Calculated properties

Compound, Space group, Case, Functional, Remark, Result, measured
tetragonal zirconium trialuminide(100) surface, -, slab thickness = 4.0 Å, DFT-PBE, doubtful: it includes the strain energy of another functional's geometry, surface energy per unit area 1.8 J/m², -
ordered NiGe₀.₅Si₀.₅(001) surface, No. 11, slab thickness = 17.3 Å, DFT-PBE, -, surface energy per unit area 1.3 J/m², -
In₂CS, No. 160, "Zn on the In site (4-fold site), sublattice concentration 1/14", DFT-PBE, -, lattice parameter along the a axis 3.810 Å; c lattice constant 19.97 Å; average distance from the dopant site to its nearest neighbor 2.012 Å; relative change in mean atomic volume -2.218 %, -
PbCdPF, No. 129, -, HSEsol, -, calculated maximum gap around the Fermi energy 1.192 eV; calculated energy gap between occupied and unoccupied states 1.192 eV, -
NbWCr2N2, P4/nmm, "(100) surface, 6.0 Å film", DFT-PBE, doubtful, E_vac − EF 4.2 eV, -
anatase-type zirconia, No. 141, -, DFT-PBEsol, -, V/N 14 Å^3/atom, "ZrO2 (P21/c): volume 11.73 Å³/atom (298 K, diffraction)"
ordered Sn₀.₂₅Si₀.₂₅Ge₀.₅, No. 160, "neutral Sn-site vacancy, 28-atom supercell, elemental reference states", PET-MAD-S 1.6 (machine-learned potential), -, formation enthalpy 2.2 eV, -
In4PAs3, Amm2, -, SevenNet-l3i5 (machine-learned potential), -, V/N 29 Å^3/atom, -
vanadium monoselenide(11-20) surface, No. 194, slab thickness = 5.5 Å, HSE03, not the ground state; doubtful: this k-mesh is coarse for a metal, E_vac − EF 4.4 eV, -
TlAuP2, R3m, -, PBE+D3, -, average DOS within approximately ±0.2 eV of the Fermi level 0.606 states/eV per atom; mean Fermi speed 5.914 10⁵ m/s, -
TaNbO5, P21/m, "(010) surface, 7.7 Å film", DFT-PBEsol, -, mean nearest-neighbour distance 1.868 Å; geometric slab thickness excluding atomic radii 6.294 Å; smallest interatomic separation 1.829 Å, -
δ-CsPbI3, Pnma, "(010) surface, 4.8 Å film", DFT-r2SCAN, doubtful: it includes the strain energy of another functional's geometry, surface energy per unit area 0.1 J/m², -
In4Ga2SeS5, -, sheet, PBE+D3, doubtful, E_vac − E_VBM 5.9 eV, -
InGa₂PAs₂, No. 156, -, DFT-HSE06, -, calculated electronic band gap 0.9 eV, -
ZrTi5, P-6m2, "Ta substituting for Zr, 1 in 4", AM05, -, average DOS within approximately ±0.4 eV of the Fermi level 1.239 states/eV per atom, -
rock-salt InP, Fm-3m, "(001) surface, 5.5 Å film", DFT-PBE, -, average DOS within approximately ±0.2 eV of the Fermi level 0.636 states/eV per atom, -
FeB-type titanium monosilicide, -, "In on the Si site, sublattice concentration 1/16", RPBE, -, average DOS within approximately ±0.4 eV of the Fermi level 0.455 states/eV per atom, -
LiCrPBr, No. 156, -, DFT-PBE, -, highest spin magnetic moment among all atomic sites 3.407 μ_B, -
Sb₃Al₃P₂As₄, No. 8, -, DFT-PBE, -, formation energy per atom -0.2 eV/atom, -
ordered K₂NaAlAs₁.₅P₀.₅, No. 8, -, DFT-PBE, -, V/N 27 Å^3/atom, -
MgCuZnO₃(11-20) surface, No. 156, slab thickness = 9.6 Å, DFT-PBEsol, -, total magnetic moment per atom 0.1 μB/atom, -
2H-molybdenum ditelluride, -, "two-dimensional crystal, thickness of 3 layers", rev-vdW-DF2, doubtful: two programs disagree under rev-vdW-DF2, hole effective mass mh* harmonically averaged over directions 1.669 mₑ, -
NiCuSi, No. 216, -, revPBE, -, formation energy per atom 0.0 eV/atom, -
Ba4Zr3TiO12, Im-3m, -, r2SCAN+D3(BJ)-ATM, -, "E_mix (ref. BaTiO₃ and BaZrO₃, both Pm-3m) 7.793 meV/atom", -